DFT results

crystal  symmetry  case  theory  remark  result  experiment
(0 1 0) Al2As2Ga2InP3 surface  Cm, #8  8.0 Å thick  r2SCAN  doubtful: it includes the strain energy of another functional's geometry  surface energy 0.80 J/m2  -
Ge4STe3  Cm, #8  gallium-for-germanium substitution (Ga_Ge) (site 1 of 3), 4.17% Ga substitution  r2SCAN  -  a 11.90 Å; cell parameter along the b axis 8.129 Å; length of lattice vector c 4.404 Å; average nearest-neighbor distance at the doped site 2.489 Å; relative change in volume per atom -0.494 %  -
(11-20) C2MoSi surface  P3m1, #156  4.7 Å thick  r2SCAN  -  near-Fermi-level density of states (DOS, window half-width ≈ 0.2 eV) 0.407 states/eV per atom  -
(1 1 0) B1 indium nitride surface  -  6.7 Å thick  PBE  -  near-Fermi-level density of states (DOS, window half-width ≈ 0.2 eV) 0.203 states/eV per atom  -
AsGa2P  P3m1, #156  -  PBEsol  -  calculated maximum gap around the Fermi energy 0.821 eV; calculated occupied-unoccupied gap 0.821 eV  AsGa2P (alloy, F-43m): band gap 2.0 eV (300 K)
tantalum diselenide (TaSe2)  P6_3/mmc, #194  free-standing 2D crystal, 2-layer  r2SCAN+D3(BJ)-ATM+SOC  -  DOS(E_F) 0.756 states/eV per atom  -
MoS2Te2V  P-6m2, #187  -  LDA  -  near-Fermi-level density of states (DOS, window half-width ≈ 0.4 eV) 0.489 states/eV per atom; spin polarization near the Fermi level -16.77 %; largest local spin magnetic moment μ_spin 0.745 Bohr magnetons  -
zinc-blende GeSi  F-43m, #216  -  revTPSS  doubtful: it includes the strain energy of another functional's geometry  heat of formation 0.03 eV atom⁻¹  -
(1 1 0) Pb5S2Se3 surface  C2/m, #12  16.4 Å thick  PBE  -  E_vac − E_CBM 3.75 eV  -
GeO8Si3  P-4, #81  boron-for-silicon substitution (B_Si) (site 2 of 2), substitution level 1/6  r2SCAN  -  net μ_spin per cell 1 Bohr magnetons; largest local spin magnetic moment μ_spin 0.190 Bohr magnetons  -
As4Fe  C2/c, #15  -  r2SCAN  doubtful: it includes the strain energy of another functional's geometry  heat of formation -0.08 eV atom⁻¹  -
AlAs5Ga2In2  R3m, #160  -  LDA  doubtful: it includes the strain energy of another functional's geometry  heat of formation -0.29 eV atom⁻¹  -
Hf2ZrTiS8  -  neutral S vacancy (next to 1 Hf and 2 Ti) in a sheet, 36-atom cell  PBEsol  -  out-of-plane distance between the outermost atoms 3.100 Å; average displacement of first-nearest-neighbor atoms away from the defect site 0.399 Å; largest displacement magnitude among host-lattice atoms 0.409 Å  -
NiCu5  Cmmm  (010) surface, 21.2 Å film  optB88-vdW  -  electron work function 4.77 eV  -
O5SnW  Pmma, #51  hydrogen-for-oxygen substitution (H_O) (site 1 of 5), 10% H substitution  PBEsol  -  near-Fermi-level density of states (DOS, window half-width ≈ 0.4 eV) 0.199 states/eV per atom  -
(1 0 0) GeSi5 surface  Imm2, #44  film thickness: 3.9 Å, termination: H  PBE0@PBE  -  calculated lowest direct bandgap 3.574 eV  -
beta-silicon nitride  -  sulfur-for-nitrogen substitution (S_N) (site 1 of 2), substitution level 1/24  BLYP+D3(BJ)  -  net μ_spin per cell 1 Bohr magnetons; largest local spin magnetic moment μ_spin 0.154 Bohr magnetons  -
CoO2Pd delafossite  -  neutral cobalt vacancy (V_Co), 28-atom simulation cell  PBEsol  -  average displacement of first-nearest-neighbor atoms away from the defect site 0.093 Å; largest displacement magnitude among host-lattice atoms 0.096 Å  -
Al2EuSi2  P-3m1, #164  -  PET-OMat-S (machine-learned potential)  -  heat of formation -0.36 eV atom⁻¹  -
(1 1 0) FeHgPt2 surface  P4/mmm, #123  6.1 Å thick  LDA  doubtful: it includes the strain energy of another functional's geometry  surface energy 2.28 J/m2  -
TiW3  C2/m, #12  -  r2SCAN  -  heat of formation -0.05 eV atom⁻¹  -
(1 0 0) AsBGa2Sb2 surface  Imm2, #44  5.9 Å thick  r2SCAN  -  near-Fermi-level density of states (DOS, window half-width ≈ 0.2 eV) 0.128 states/eV per atom  -
CsF4K3  Pm-3m, #221  -  r2SCAN  -  ΔE_mix vs. Fm-3m CsF and Fm-3m KF 57.77 meV per atom  -
cooperite (platinum(II) sulfide)  -  (1 0 1) slab, 9.0 Å thick  r2SCAN  -  surface energy 0.94 J/m2  -